compound, space group, system, theory, remark, result, measured
NiK2Sr2O2Se2, "I4/mmm, #139", -, PET-OMat-S (machine-learned potential), -, C44 21.08 GPa; Hill-averaged Poisson ratio 0.275, -
SnV6Sb, "Pm-3, #200", -, HSE06, -, theoretical band-gap energy 0.00 eV, -
KAgCdSeS, P-1, -, r2SCAN, -, mean S–neighbor distance (3 nearest neighbors) 2.523 Å, -
Sc3AlN, P63/mmc, -, HSE06, -, bulk modulus K 88 GPa, -
Cr6S, "P-31m, #162", -, GAM, -, N(E) within ~0.2 eV of E_F 1.177 states/eV per atom; Hill shear modulus 78.78 GPa; Young's modulus (Voigt–Reuss–Hill average) 209.3 GPa; C11 320.6 GPa; C12 146.8 GPa; C13 154.1 GPa, -
Y2SSe2, "Immm, #71", "biaxially strained by +3% in the (100) plane, cell otherwise fixed", WC, -, ΔE vs. the undeformed cell 16.91 meV per atom; direction-averaged in-plane stress σ_ip (positive for tension) 3.312 GPa, -
Al2PtBa2, "R-3m, #166", -, r2SCAN, -, "N(E) within ~0.2 eV of E_F 1.000 states/eV per atom; polarization-averaged intraband plasma energy 3.412 eV; intraband plasma frequency ω_p (E ∥ ab) 3.769 eV; c-axis Drude plasma frequency 2.549 eV; bulk resistivity × MFP, directional mean 15.72 10⁻¹⁶ Ω m²; in-plane ρλ product 13.67 10⁻¹⁶ Ω m²", -
Sr2WCO6, P-1, -, PBEsol, -, atomic volume 11.9 A^3/atom, -
InIrTiMg, "F-43m, #216", -, WC, doubtful: it includes the strain energy of another functional's geometry, formation energy from the elements -0.42 eV atom⁻¹, -
TiSn2S6, "C2/m, #12", -, rVV10, doubtful: the gap is so narrow that the bands may be crossed or inverted, theoretical band-gap energy 0.02 eV, -
ordered Cd0.5Zn0.5In2O4, "R3m, #160", "biaxially strained by +1.6% in the (0001) plane, cell otherwise fixed", HSE06, -, lowest zone-center optical phonon frequency (negative if imaginary) 75.55 cm-1, -
full-Heusler Co2MnGe, -, P = 10 GPa, r2SCAN, without LO-TO splitting, maximum zone-center phonon frequency (no LO-TO splitting) 305 cm-1, -
Hf5ZrRh4Cu2, I4/mmm, -, OFR2, -, formation energy from the elements -0.60 eV atom⁻¹, -
SnTa2, "P63/mmc, #194", in the Ta2Al lattice, HSE06, without LO-TO splitting, maximum zone-center phonon frequency (no LO-TO splitting) 260 cm-1, -
In3Cu3SeS5, "P31m, #157", -, SOGGA, -, atomic volume 21.1 A^3/atom, -
PtTe5, "P2/m, #10", "[010], [100] shear strain component = +1.12%", HSEsol, -, N(E) within ~0.2 eV of E_F 0.127 states/eV per atom; ΔE vs. the undeformed cell 0.414 meV per atom; shear stress σ_s 0.440 GPa, -
MgPb2S2Se, "P-3m1, #164", -, PET-OMAD-S (machine-learned potential), -, C44 44.19 GPa; Hill-averaged Poisson ratio 0.277; longitudinal sound speed in the polycrystalline material 3.789 km/s; isotropic aggregate V_S 2.103 km/s; Debye characteristic temperature from elastic data 243.0 K, -
Al5GaAs5Sb, "P3m1, #156", -, PET-OMat-S (machine-learned potential), -, atomic volume 24.6 A^3/atom, -
ordered Ga0.5Al0.5N, "R-3m, #166", P = 4 GPa, DD-RSH-CAM, -, theoretical band-gap energy 4.47 eV, -
Ni2CaSiAs, "I4mm, #107", -, r2SCAN+rVV10, -, atomic volume 15.5 A^3/atom, -
Cs4Sn3PbSb4, P3m1, -0.8% biaxial strain in the (10-10) plane, r2SCAN, -, theoretical band-gap energy 0.45 eV, -
wurtzite ZnO, P63mc, -0.5% uniaxial strain along [1-100], PET-OMAD-S+D3(BJ) (machine-learned potential), -, atomic volume 11.6 A^3/atom, "unstrained ZnO (P63mc): volume = 11.90 Å³/atom (293 K, diffraction)"
zinc-blende SiC, -, "[110], [001] shear strain component = +1.5%", HSE06, -, theoretical min. direct gap 5.651 eV, "unstrained SiC (3C, F-43m): smallest direct gap = 6.0 eV (298 K)"
Sr2MnSnO6, I4/m, -2.4% biaxial strain in the (001) plane, HSE06, -, atomic volume 11.6 A^3/atom, -
Zn2SnHgTe4, "I-4, #82", -, PET-OMAD-S (machine-learned potential), doubtful: the cell is unstable against strain in DFT, C11 48.67 GPa; C12 38.21 GPa; C13 33.52 GPa; C33 43.69 GPa; C44 -9.37 GPa, -
Li2NaN, "I-4m2, #119", -, HSE06, -, theoretical min. direct gap 1.114 eV, -
SnC2N2Se2, "P-1, #2", -, LDA, -, theoretical band-gap energy 2.04 eV, -
Ac4N2Se2O, Cm, -, r2SCAN, -, Debye characteristic temperature from elastic data 193.2 K, -
NbAs, "I41md, #109", biaxially strained by -1.2% in the (100) plane, PET-MAD-S 1.6 (machine-learned potential), -, ΔE vs. the undeformed cell 3.569 meV per atom; direction-averaged in-plane stress σ_ip (positive for tension) -2.818 GPa, -
CdK2BrCl3, "Cm, #8", -, HSE06, -, theoretical band-gap energy 4.71 eV, -
AlMoMn, "P4/nmm, #129", -, PBEsol, without LO-TO splitting, maximum zone-center phonon frequency (no LO-TO splitting) 355 cm-1, -
hexagonal Co3N, -, -0.75% [0001] uniaxial strain, r2SCAN, -, strain averaged over the two transverse directions 0.275 %, -